PBEsol gives C4H7I2NS2 in No. 9 an a-axis lattice constant of 16.52 Å, a cell parameter along the b axis of 5.835 Å, a c of 12.96 Å, a theoretical density of 2.603 g cm⁻³, a mean distance to the closest neighbouring atom of 1.416 Å and a lattice angle β of the conventional cell of 127.8 deg. Experiment gives it a = 16.121, b = 5.95, c = 13.105 Å (293 K, X-ray diffraction, on the paper's own axes).

r²SCAN predicts that Cd3SbBr3 in No. 6 has an a-axis lattice constant of 7.361 Å, a cell parameter along the b axis of 4.777 Å, a c of 7.365 Å, a theoretical density of 4.548 g cm⁻³, a mean distance to the closest neighbouring atom of 2.701 Å and a lattice angle β of the conventional cell of 99.96 deg.

r²SCAN predicts that InAu3 in No. 59 has an a-axis lattice constant of 4.721 Å, a cell parameter along the b axis of 6.003 Å, a c of 5.191 Å, a theoretical density of 15.93 g cm⁻³ and a mean distance to the closest neighbouring atom of 2.920 Å. As measured, it has a = 4.746, b = 5.864, c = 5.168 Å (diffraction, on the paper's own axes).

r2SCAN+D3(BJ) predicts that C7H11NO4 in No. 4 (external pressure of 4 GPa) has an a-axis lattice constant of 4.269 Å, a cell parameter along the b axis of 14.25 Å, a c of 5.178 Å, a theoretical density of 1.837 g cm⁻³, a mean distance to the closest neighbouring atom of 1.084 Å and a minimum distance from N to its nearest neighbors of 1.328 Å.